| compound | symmetry | case | method | remark | ΔE_f [eV atom⁻¹] | measured |
|---|---|---|---|---|---|---|
| HfN5Ti5 | C2/m, monoclinic | - | r2SCAN meta-GGA | - | -1.81 | - |
| SrZr0.5Sn0.5O3 | Pnma, orthorhombic | randomly mixed alloy | r2SCAN meta-GGA | - | -3.04 | - |
| RbS3 | P21/c, monoclinic | - | r2SCAN+rVV10 | - | -0.64 | - |
| Ba4Ga2O7 | P21/c, monoclinic | - | r2SCAN meta-GGA | - | -2.66 | - |
| Ni0.875Zn0.125WO4 | P2/c | random alloy | r2SCAN+U | - | -1.96 | - |
| La3InO3 | C2/m | - | r2SCAN meta-GGA | - | -2.81 | - |
| Ni0.125Cu0.875WO4 | P2/c | random alloy | r2SCAN+U | The cell didn't keep the structure that is given, since it was strained by 6%, so its values are those of a distorted form | -1.76 | - |
| (Ga0.875Co0.125)2O3 | C2/m, monoclinic | randomly mixed alloy | r2SCAN meta-GGA | - | -1.96 | - |
| Nb1.5V1.5B4 | Immm, orthorhombic | randomly mixed alloy | r2SCAN meta-GGA | - | -0.81 | - |
| As4Sr3 | Fdd2, orthorhombic | - | r2SCAN+rVV10 | - | -1.16 | - |
| Mo0.5Nb0.5Se2 | P63/mmc, hexagonal | randomly mixed alloy | r2SCAN+rVV10 | - | -0.87 | - |
| Ce2Cl2F2Se | R-3m, rhombohedral | - | r2SCAN+rVV10 | - | -3.27 | - |
| W(S0.8635Te0.1365)2 | R3m, rhombohedral | randomly mixed alloy | r2SCAN+rVV10 | - | -0.78 | - |
| La2MgRh0.5Ti0.5O6 | P21/c, monoclinic | randomly mixed alloy | r2SCAN meta-GGA | - | -3.18 | - |
| 4H-SnS2 | P63mc | - | r2SCAN+rVV10 | - | -0.52 | SnS2 (berndtite, P-3m1): formation enthalpy -149.8 kJ/mol, or -0.5175 eV/atom (298 K) |
| PtSeS | P-3m1, trigonal | randomly mixed alloy | r2SCAN+rVV10 | - | -0.43 | - |
| CsCl-type RuSc | - | - | r2SCAN meta-GGA | - | -0.56 | formation enthalpy -89 kJ/mol (give or take 0.023, by direct synthesis calorimetry) |
| ZnS0.969O0.031 | F-43m | random alloy | r2SCAN meta-GGA | - | -0.99 | - |
| Ni0.492Ir0.508 | Fm-3m, cubic | randomly mixed alloy | r2SCAN meta-GGA | - | 0.04 | - |
| W0.119Mo0.881S2 | P63/mmc | random alloy | r2SCAN+rVV10 | - | -0.98 | - |
| (La0.75Dy0.25)2O3 | Ia-3, cubic | randomly mixed alloy | r2SCAN meta-GGA | - | -3.72 | - |
| MgSi0.75Ge0.25N2 | Pna21, orthorhombic | randomly mixed alloy | r2SCAN meta-GGA | - | -1.21 | - |
| MnIr0.75Pd0.25 | P4/mmm | random alloy | r2SCAN meta-GGA | - | -0.45 | - |
| Hf0.75Zr0.25Se3 | P21/m, monoclinic | randomly mixed alloy | r2SCAN+rVV10 | - | -1.19 | - |
| Ba4NP | P2/m, monoclinic | - | r2SCAN+rVV10 | - | -0.77 | - |
| pyrite-type NiS2 | Pa-3 | - | r2SCAN meta-GGA | - | -0.43 | formation enthalpy -131.4 kJ/mol (298 K) |
| BiSb3Te3 | R-3m, rhombohedral | - | r2SCAN+rVV10 | - | -0.14 | - |
| IrLaSr | P3m1, trigonal | - | r2SCAN+rVV10 | - | -0.39 | - |
| Zr0.257Ce0.743O2 | Fm-3m, cubic | randomly mixed alloy | r2SCAN meta-GGA | - | -3.69 | - |
| Mg2V3O8 | C2/m | - | r2SCAN+U | - | -2.64 | - |
| α-Ga4GeO8 | C2/m | - | r2SCAN meta-GGA | - | -2.02 | - |
| Sc2Te2.25S0.75 | Fddd, orthorhombic | randomly mixed alloy | r2SCAN+rVV10 | - | -1.60 | - |